Computed values

With r2SCAN+D3(BJ), we obtain for Cl12 Hf2 Ti1 Zr1 (P-31m, #162) (remark: doubtful: it includes the strain energy of another functional's geometry) a ΔE_f of -2.04 eV atom⁻¹.

With r²SCAN, we obtain for a two-dimensional (2D) nanosheet of ordered Hf0.75Zr0.25Se2 a ΔE_f of -1.55 eV atom⁻¹.

With PET-OMat-S (machine-learned potential), we obtain for C1 Hf2 N1 (C2/m, #12) a ΔE_f of -1.47 eV atom⁻¹.

In experiments on TiSi2 (Fddd), the formation enthalpy is -171 kJ/mol (solute-solvent drop calorimetry). With SevenNet-l3i5 (machine-learned potential), we obtain for C54 TiSi2 (Fddd) a ΔE_f of -0.58 eV atom⁻¹.

With GGA-PBEsol, we obtain for a two-dimensional (2D) nanosheet of ordered CrBr0.5Cl2.5 a ΔE_f of -1.12 eV atom⁻¹.

As measured, LiNbO3 (R3c) has a formation enthalpy of -1338 kJ/mol. Calculations on ilmenite-type LiNbO3 (R-3) with MS2 (remark: doubtful: it includes the strain energy of another functional's geometry) yield a ΔE_f of -2.61 eV atom⁻¹.

With GGA-PBEsol, we obtain for Hg1 N2 Sn1 (P3m1, #156) a ΔE_f of 0.60 eV atom⁻¹.

With PBE+D3(BJ), we obtain for Hf1 Se6 Zr2 (R-3, #148) a ΔE_f of -1.34 eV atom⁻¹.

Calculations on PbGe3 (Cmcm) with LDA yield a ΔE_f of 0.16 eV atom⁻¹.

Calculations on C1 Hf1 N1 Nb1 (P3m1, #156) with GGA-PBEsol yield a ΔE_f of -1.21 eV atom⁻¹.

Calculations on Cd1 Ni2 O4 (I4_1/amd, #141) with MS2 (remark: doubtful: it includes the strain energy of another functional's geometry) yield a ΔE_f of -1.12 eV atom⁻¹.

With PET-OMat-S (machine-learned potential), we obtain for Cu3TaSeS3 (R3m) a ΔE_f of -0.61 eV atom⁻¹.